First-principles data

NiRuSc4 in I422, under 4 GPa pressure
functional: PET-OMat-S (machine-learned potential)
bulk modulus: 98 GPa

AlGa7N4P4 in P3m1, sheared by +1.12% between the [0001] and [11-20] axes
functional: OFR2
energy relative to the unstrained structure: 0.328 meV per atom
shear stress: 0.585 GPa

Ni3Ti2 in Cmcm
functional: PBEsol
electronic density of states near the Fermi level (within about 0.2 eV): 0.724 states/eV per atom

AgAl6Co5 in Cmmm
functional: r2SCAN
mean atomic volume: 12 Å³/atom

Hg2S4TeZn3 in R3m
functional: PET-OMAD-S (machine-learned potential)
formation energy from the elements: -0.5 eV per atom

Pb3GeSe4 in Pm, P1 order
functional: PET-MAD-S 1.6 (machine-learned potential)
remark: doubtful: it includes the strain energy of another functional's geometry
formation energy from the elements: -0.4 eV per atom

La5Si2O12 in C2/m
functional: HISS
electronic density of states near the Fermi level (within about 0.4 eV): 0.302 states/eV per atom

Cu9GeIn2 in P4/mmm
functional: SG4
electronic density of states near the Fermi level (within about 0.4 eV): 0.292 states/eV per atom

Mn2NNiPt in P4/mmm, under 10 GPa pressure
functional: r2SCAN
unit cell dimension a: 3.917 Å
c-axis lattice parameter: 3.725 Å
ρ_calc: 10.97 g/cc
mean nearest-neighbour distance: 2.069 Å
average distance from the Mn site to its 2 nearest neighbors: 1.958 Å

PPbPd5 in P4/mmm
functional: PBEsol
elastic stiffness constant C33: 240.3 GPa
elastic stiffness constant C44: 35.97 GPa
isotropic Poisson ratio (VRH): 0.372
isotropic aggregate V_P: 4.472 km/s
transverse wave speed c_T in a polycrystalline solid: 2.016 km/s
θ_D from the mean sound velocity: 270.1 K

Hf3Ir in Pm-3n
functional: PBEsol
mean atomic volume: 19 Å³/atom

HS2V in R3m, at the lattice parameters of NbS2H
functional: r²SCAN+D3(BJ)
bulk modulus: 27 GPa

Y3CoGaS7 in P63, no spin
functional: r2SCAN
mean atomic volume: 20 Å³/atom

ScNbO4 in Cmmm, +1.6% uniaxial strain along [100]
functional: HSE06
calculated band gap: 3.6 eV
measured: unstrained ScNbO4 (monoclinic wolframite-type, P2/c): band gap 4.8 eV (powder, UV-vis diffuse reflectance)

Co3CuAl4 in Pmmm
functional: vdW-DF-cx
total magnetic moment per atom: 0.1 μ_B/atom

Sr2MgS3 in P-3m1
functional: PET-OMAD-S (machine-learned potential)
formation energy from the elements: -1.9 eV per atom

Cs2Rb2KCuAs2 in R-3m
functional: r2SCAN
formation energy from the elements: -0.4 eV per atom

BaCaAsH in P63mc
functional: evGW0@PBEsol
calculated band gap: 2.7 eV

PbSe2Sn in Amm2, uniaxial [010] strain of -1%
functional: rev-vdW-DF2
mean atomic volume: 28 Å³/atom

MoO3Sr in Imma, uniaxial [001] strain of +0.75%
functional: HSE06
remark: doubtful
electronic density of states near the Fermi level (within about 0.2 eV): 0.345 states/eV per atom
energy relative to the unstrained structure: 0.444 meV per atom
uniaxial stress (tension positive): 1.521 GPa

rocksalt CTi, uniaxial [110] strain of -1%
functional: TM
mean atomic volume: 10 Å³/atom
measured: unstrained CTi (Fm-3m): volume 10.13 Å³/atom (diffraction)

Zr2GeP3 in P-4m2
functional: PET-MAD-S 1.6 (machine-learned potential)
lowest Γ-point phonon frequency excluding acoustic modes (imaginary reported as negative): 92.85 cm^-1

La2GaAl2Ge in P-6m2
functional: TM
formation energy from the elements: -0.7 eV per atom

Sb4Ti3 in I4/mmm
functional: r2SCAN
ρ_calc: 7.061 g/cc
mean nearest-neighbour distance: 2.851 Å
unit cell dimension a: 3.676 Å
c-axis lattice parameter: 21.95 Å
mean first-shell distance ⟨R⟩ for the Ti site: 3.100 Å